Simulation summary

tetragonal PbTiO3 (P4mm), (110) surface by r2SCAN+rVV10 → semi-local DFT ionization potential (IP) 5.88 eV, electron affinity Eea calculated with a semilocal XC functional 3.81 eV; vs experiment: PbTiO3 (P4mm): ionisation energy 6.9 eV (valence band maximum relative to vacuum)
magnesium-doped GaP with a dopant concentration of 10^17.35 cm⁻³, annealed at 550 °C after growth at 900 °C, an anion share of 0.4 and a hydrogen partial pressure of 10^−1 bar by VASP (PBEsol) → log₁₀ of the valence-band hole concentration in cm⁻³ 17.31, acceptor level measured from the valence-band edge 0.0392 eV, dopant supersaturation -0.535 eV
orthorhombic BaF4Mg (Cmc21) by r2SCAN → theoretical minimum vertical gap between the valence and conduction bands 8.03 eV; vs experiment: optical gap 9.5 eV (absorption onset from transmission and excitation spectra)
Co2AlSi2 (P-3m1) by r2SCAN → crystallographic density Dx 5.55 g/cc, cohesive energy per atom 4.93 eV atom⁻¹, DOS at EF 0.28 per eV per atom
orthorhombic K2O2Zn (Ibam), N_O by the study of a defect in HSE06 (on r2SCAN+rVV10's structures) → depth of the defect donor level from the conduction band edge (HSE06 hybrid functional) 3.21 eV, defect acceptor charge transition level (CTL) relative to EV from the HSE06 hybrid functional 2.50 eV, HSE06 depth of the defect's deepest level from the nearer band edge 1.31 eV
B19 AuCd (Pmma) by PBE → crystallographic density Dx 13.23 g/cc, formation energy with respect to competing phases -1 meV/atom, cohesive energy per atom 2.08 eV atom⁻¹, DOS at EF 0.27 per eV per atom; vs experiment: AuCd (trigonal, P31m): density 14.02 g/cm³ (298 K, X-ray density, X-ray diffraction)
cubic BaPt (Fm-3m) by PBE → crystallographic density Dx 8.29 g/cc, formation energy with respect to competing phases 148 meV/atom, cohesive energy per atom 4.36 eV atom⁻¹
monoclinic BaCu5S4 (Cm) by r2SCAN → crystallographic density Dx 5.11 g/cc, formation energy with respect to competing phases 46 meV/atom, cohesive energy per atom 3.99 eV atom⁻¹, DOS at EF 0.41 per eV per atom
tetragonal Ag2Ge2Pr (I4/mmm) by r2SCAN → crystallographic density Dx 8.13 g/cc, formation energy with respect to competing phases -26 meV/atom, DOS at EF 0.22 per eV per atom
cubic BaHg (Pm-3m) by PBE → volume per atom 37.2 A^3/atom
tetragonal MoN2 (I-42d), (103) surface by r2SCAN+rVV10 → specific surface energy 0.99 J m⁻²
Zr3Si5/Si (2/3 Ga in plane 2, doping 3 × 10²⁰ cm⁻³) by our DFT code (r2SCAN) → n-type barrier height φBn 0.489 eV, depth of the Fermi energy within the bands of the slab itself 0.00 eV, log10 of ρc for the p-type contact -8.87 Ω cm²